Simulation summary

Formula & Space group & Case & Theory & Volume [Å³/atom] & experiment \\
\hline
Cs2NaCrF6 & Fm-3m & - & PBE & 17.2 & Cs2NaCrF6 (R-3m): volume = 16.88 Å³/atom (diffraction) \\
WMo3Se8 & P-6m2 & +1% uniaxial strain along [1-100] & PET-MAD-S 1.6+D3(BJ) (machine-learned potential) & 20.9 & - \\